tetragonal SrCu2O2 (I41/amd), +1.5% biaxial strain in the (110) plane; DFT (r2SCAN); calculated smallest direct gap 2.014 eV [expt.: SrCu2O2 (I41/amd): band gap = 3.2 eV (p-type)]
Sn4Se3Te, sheet; DFT (LDA); hole mass (harmonic mean over directions) 0.173 m_e
orthorhombic Sr2Co3O5 (Immm); DFT (PBEsol); density of states within about 0.2 eV of the Fermi level 0.888 states/eV per atom; spin polarisation near the Fermi level -70.36 %; largest spin moment on one atom 2.215 μB
cubic Zr4BN3 (Pm-3m), at 8 GPa; DFT (r2SCAN); volume 12.2 Å³/atom
wurtzite indium nitride; hybrid DFT (HSE06); calculated smallest direct gap 0.705 eV [expt.: band gap = 0.7 eV (photoluminescence)]
W (Pm-3n); hybrid DFT (HSE06); density of states within about 0.2 eV of the Fermi level 0.216 states/eV per atom; shear modulus (Hill average) 155.3 GPa; Young's modulus (Hill average) 401.8 GPa; elastic constant C11 663.3 GPa; elastic constant C12 154.2 GPa; elastic constant C44 110.3 GPa [expt.: W (Im-3m): shear modulus = 161 GPa (polycrystal, 293 K), Young's modulus = 400 GPa (wire)]
monoclinic ZrPtGe4 (P2/m); PET-OMat-S (machine-learned potential); lowest optical phonon at the zone centre (negative if imaginary) -36.15 cm⁻¹
tetragonal TaW4Ru4 (I4/mmm); SevenNet-0 (machine-learned potential); lowest optical phonon at the zone centre (negative if imaginary) 56.11 cm⁻¹
Mg3Lu4Ga (P4/mmm); DFT (r2SCAN); density 7.186 g/cm³; mean distance to the nearest neighbour 3.139 Å; lattice constant a 3.644 Å; lattice constant c 14.66 Å; mean distance from the Lu site to its 14 nearest neighbours 3.372 Å
Sc5PSe4 (I4/m), at 4 GPa; SG4; volume 18.6 Å³/atom
TlBiSTe (R3m), on the lattice of KBiSTe; hybrid DFT (HSE06); calculated band gap 1.06 eV
tetragonal Fe5Tl (P4/mmm); DFT (PBEsol); formation energy 0.26 eV/atom
orthorhombic hafnium titanate (Cmmm), on the lattice of HfGeO4; SevenNet-0 (machine-learned potential); shear modulus (Hill average) 75.05 GPa; Young's modulus (Hill average) 204.9 GPa; Poisson's ratio (Hill average) 0.365; longitudinal speed of sound in a polycrystal 7.021 km/s; transverse speed of sound in a polycrystal 3.234 km/s; elastic Debye temperature 484.9 K
monoclinic Ni5AgCu4Sn2 (Cm); DFT (PBEsol); volume 12.8 Å³/atom
monoclinic Ag2CdPbS3Te (Cm); PET-OMat-S (machine-learned potential); shear modulus (Hill average) 12.25 GPa; Young's modulus (Hill average) 33.57 GPa; Poisson's ratio (Hill average) 0.371; longitudinal speed of sound in a polycrystal 3.261 km/s; transverse speed of sound in a polycrystal 1.478 km/s; elastic Debye temperature 163.2 K
rhombohedral Cu2MoCl6 (R-3), +1.5% biaxial strain in the (0001) plane, other dimensions held; DFT (LDA); density of states within about 0.2 eV of the Fermi level 0.493 states/eV per atom; spin polarisation near the Fermi level 99.99 %; largest spin moment on one atom 1.645 μB
monoclinic C4H12AgN2O6 (C2/c); vdW-DF-C09; formation energy -0.67 eV/atom
trigonal Hf3B2N (P-3m1), -1.2% uniaxial strain along [0001]; DFT (r2SCAN); volume 13.0 Å³/atom
trigonal W2MoVTe8 (P3m1); DFT (LDA) (remark: doubtful: it includes the strain energy of another functional's geometry); formation energy -0.19 eV/atom
orthorhombic W3MoSi8 (Cmmm), +2.4% biaxial strain in the (010) plane; DFT (r2SCAN); volume 14.0 Å³/atom
monoclinic Na3Mn2BiO6 (C2/m), at 15 GPa; hybrid DFT (HSE06); calculated smallest direct gap 2.439 eV; largest spin moment on one atom 3.691 μB
tetragonal CuAuAl2S4 (I-4), at 2 GPa; DFT (LDA); calculated band gap 1.20 eV
cubic Fe7InN2 (Fm-3m), +1.5% biaxial strain in the (001) plane; DFT (LDA) (remark: doubtful); magnetic moment 1.02 μB/atom
triclinic Sc2Re2BC2 (P1); SevenNet-0 (machine-learned potential); shear modulus (Hill average) 44.61 GPa; Young's modulus (Hill average) 122.5 GPa; Poisson's ratio (Hill average) 0.373; longitudinal speed of sound in a polycrystal 4.965 km/s; transverse speed of sound in a polycrystal 2.231 km/s; elastic Debye temperature 317.3 K